Benchmark for NbPS (Immm)

Band gap. Calculations give 0.00 eV with BEEF-vdW, 0.00 eV with optB88-vdW, 0.00 eV with HISS, 0.00 eV with PBE, 0.00 eV with PBEsol+SOC, 0.00 eV with LDA, 0.00 eV with r²SCAN+rVV10, 0.00 eV with r²SCAN, 0.00 eV with LDA (VWN), 0.00 eV with r²SCAN+D3(BJ)+SOC, 0.00 eV with HSE06, 0.00 eV with PBEsol+DMFT and 0.00 eV with PBEsol. Measurements give 0 eV (a metal, no gap).

Superconducting temperature. Calculations give 3.5 K with isotropic Eliashberg theory in r²SCAN and 5.6 K with anisotropic Eliashberg theory in r²SCAN. Measurements give 12 K.

Density. Calculations give 5.289 g/cm³ with PBE, 5.28 g/cm³ with r²SCAN, 5.39 g/cm³ with HSE06, 5.476 g/cm³ with PBEsol and 5.32 g/cm³ with r²SCAN+rVV10. Experiment gives 5.29 g/cm³ (powder).

Volume. Calculations give 16.87 Å³/atom with SevenNet-0 (machine-learned potential), 16.43 Å³/atom with BEEF-vdW, 16.29 Å³/atom with MACE-MPA-0 (machine-learned potential), 16.29 Å³/atom with PET-MAD-S 1.6 (machine-learned potential), 16.46 Å³/atom with PET-OMat-S (machine-learned potential), 15.81 Å³/atom with PET-OMAD-S (machine-learned potential), 16.51 Å³/atom with CHGNet 0.3.0 (machine-learned potential), 16.01 Å³/atom with HSE06, 15.76 Å³/atom with PBEsol, 16.35 Å³/atom with r²SCAN, 16.32 Å³/atom with PBE, 16.72 Å³/atom with optB88-vdW, 16.29 Å³/atom with the learned potential PET-MAD, at its own relaxed structure and not DFT's and 15.93 Å³/atom with HISS. In the lab it is 16.08 Å³/atom (diffraction).